CoPtSi2 (cobalt platinum silicide) (Pmc21) by PET-OMat-S (machine-learned potential) -> bulk modulus 183 GPa
V5Cu (Cmmm) by r²SCAN -> volume 13.0 Å³ per atom
Mg-Sc-Sn compound Mg2ScSn (P4/mmm), at 2 GPa by r²SCAN -> volume 21.0 Å³ per atom
Hf2C (Fd-3m) by SCAN (remark: doubtful: it includes the strain energy of another functional's geometry) -> formation energy -0.77 eV per atom
L12-ordered Fe3Pt by r2SCAN+SOC -> magnetic moment 2.33 μB per atom; vs lab value: saturation moment per atom 2.15 μB
orthorhombic NiGe (Pnma) by AM05 -> density of states within about 0.2 eV of the Fermi level 0.297 states/eV per atom
MgZn2S2Se (P3m1), on the lattice of CdZn2S2Se by HSE -> calculated smallest direct gap 2.675 eV
PtSSe (C2/m), +1.2% biaxial strain in the (100) plane by DFT-LDA -> calculated band gap 0.49 eV
SiCl3 (R-3), at 6 GPa by DFT-LDA -> lowest optical phonon at the zone centre (negative if imaginary) 68.48 cm⁻¹
Mg2BeHgZn2Te6 (C2) by HSE -> highest zone-centre vibration of the computed cell 430.0 cm⁻¹, energy of mixing from MgHgZnTe3 and MgBeZnTe3 in the Imm2 structure -7.123 meV/atom
NaLi2S9 (Imm2) by HSE -> volume 21.1 Å³ per atom
CsDyS2 (P63/mmc) by MS-B86bl -> calculated band gap 0.00 eV
AgBS2 (C2/c), -1% biaxial strain in the (001) plane by HSE06+D3 -> volume 19.5 Å³ per atom
InPt2Te3 (P-3m1) by GGA-PBEsol -> phonon-limited resistivity at 300 K 17.6 μΩ cm
SrAuZn2Sn (I4mm) by vdW-DF-C09 -> volume 22.1 Å³ per atom
Nb-Ta-Mo compound NbTa2Mo (F-43m) by HISS (remark: without LO-TO splitting) -> highest zone-center phonon 221 cm⁻¹
KSr2O6I (R-3), biaxially strained by -0.75% in the (11-20) plane by HSE -> calculated band gap 4.72 eV
Pt-Hg-Zn compound PtHg2Zn3 (P4/mmm) by DFT-LDA (remark: doubtful: it relaxed to a cell whose proportions differ from the given one's by over 8%) -> volume 15.4 Å³ per atom
Sc2HfPd (P4/mmm) by optB88-vdW -> formation energy -0.44 eV per atom
ZnGeS2 (R3m) by rev-vdW-DF2 -> formation energy -0.56 eV per atom
SrMgS2O8 (R-3), +3% biaxial strain in the (0001) plane by r²SCAN -> energy relative to the unstrained cell 8.299 meV/atom, mean in-plane stress, positive in tension 3.618 GPa
Mg-Ta-Ti compound Mg2Ta2Ti (I4/mmm) by optB88-vdW -> calculated band gap 0.00 eV
CaLa2ZrO6 (calcium lanthanum zirconium oxide) (R3) by r²SCAN (remark: doubtful) -> electron effective mass 1.44 electron masses
Ga2SbSe4 (I4/m), lattice fixed to that of Ga2SbS4 by SCAN -> density of states within about 0.2 eV of the Fermi level 0.541 states/eV per atom
Ga3PO7 (R3m) by GGA-PBEsol -> highest zone-centre vibration of the computed cell 1108 cm⁻¹
BaZnGa (P63/mmc) by HSE -> bulk modulus 34 GPa
RbIn4I5 (rubidium indium iodide) (I4/m), biaxially strained by +1.5% in the (001) plane by PBE0+SOC -> volume 46.2 Å³ per atom
Cd2SnPbAs4 (cadmium tin lead arsenide) (I-42m) by r²SCAN -> density of states within about 0.2 eV of the Fermi level 0.098 states/eV per atom
CaCdO2 (Pnma) by DFT-LDA -> lowest optical phonon at the zone centre (negative if imaginary) 49.55 cm⁻¹
SrNi2Si (strontium nickel silicide) (R-3m) by DFT-LDA -> formation energy -0.55 eV per atom
ScZnAlO4 (R3m) by HSE -> calculated band gap 5.07 eV
XA-type Mn2FeAl by PBEsol+DMFT -> largest lasting moment of a d shell in the paramagnet 2.072 μB, largest instantaneous moment of a d shell 2.663 μB